DFT results

| crystal | space group | case | method | remark | result | lab value |
|---|---|---|---|---|---|---|
| TlAg3Cu4Al8Te16 (110) | I-4, No. 82 | - | r2SCAN meta-GGA | - | surface energy 0.4 J/m² | - |
| CaInI3 | Cmcm, No. 63 | ion: Mn2+ | r²SCAN+U, scaled to measurement | - | energy of Mn²⁺'s emission from r2SCAN+U 1.98 eV | - |
| CaLaPd2In4 | Amm2, No. 38 | - | r2SCAN meta-GGA | - | density 7.58 g/cm³; energy above competing phases -2 meV/atom; cohesive energy 3.72 eV/atom; states at Fermi level 0.44 per eV per atom | - |
| MoFe2B4 | Immm, No. 71 | - | r2SCAN meta-GGA | - | shear modulus 193 GPa; Young's modulus 465 GPa | Young's modulus = 404 GPa (nanoindentation) |
| Ta2NiGa3 | P6_3/mmc, No. 194 | - | r2SCAN meta-GGA | - | bulk modulus 191 GPa | - |
| CuAu-type NiPt | - | - | OFR2 | - | net moment 0.5 μB per atom | NiPt (disordered, Fm-3m): saturation moment per atom = 0.25 μB (disordered, vibrating sample magnetometer) |
| CdGaSbS | Pca2_1, No. 29 | - | G0W0 from r²SCAN (with r²SCAN's spin-orbit coupling added) | - | calculated least direct gap by G0W0 with spin-orbit coupling 1.34 eV; calculated excess of the least direct gap over the band gap by G0W0 with spin-orbit coupling 0.00 eV | - |
| BaMo6O10 | Pnma, No. 62 | - | r²SCAN+U | - | energy of a vacancy of O in a face 3.67 eV | - |
| Hg7Zn24SnS32 | Cm, No. 8 | pH: 7 | a Pourbaix diagram (r²SCAN, with tabulated energies of ions and oxides) | - | driving force to decompose in water at pH 7 and 1.23 V 3.85 eV per atom; share of its atoms other than O and H that dissolve or leave as gas at pH 7 and 1.23 V 98 %; volume of the solids with oxygen that it turns into at pH 7 and 1.23 V, over its own 0.0 | - |
| In2Ir2O7 (111) | Fd-3m, No. 227 | - | r2SCAN meta-GGA | on the second side of (111), next to Ir and O | barrier to splitting adsorbed H2 in r2SCAN 0.65 eV; energy of H2's fragments side by side in r2SCAN -1.19 eV; transition-state energy for splitting H2 in r2SCAN -0.22 eV | - |
| Sr3Ga2P4 | C2/c, No. 15 | - | the study of doping limits (r²SCAN, against HSE06's band edges) | - | n-type doping limit below the conduction-band bottom 0.06 eV; p-type doping limit above the valence-band top -0.25 eV | - |
| Li16Ta15SbO48 (001) | Cm, No. 8 | - | r2SCAN meta-GGA | - | surface energy 1.0 J/m² | - |
| Zn2AlAsS2 | P3m1, No. 156 | - | r2SCAN meta-GGA | - | volume 21 Å³ per atom | - |
| Mo2RuB2 | Pnnm | (010) surface | r2SCAN meta-GGA | - | work function 5.0 eV | - |
| Ho2PSe | Pmmn, No. 59 | - | r2SCAN meta-GGA | - | density 7.99 g/cm³; energy above competing phases -11 meV/atom; states at Fermi level 0.26 per eV per atom | - |
| VW4Mo4 | Fmmm, No. 69 | - | r2SCAN meta-GGA | - | density 13.94 g/cm³; energy above competing phases 6 meV/atom; cohesive energy 6.61 eV/atom; states at Fermi level 0.39 per eV per atom | - |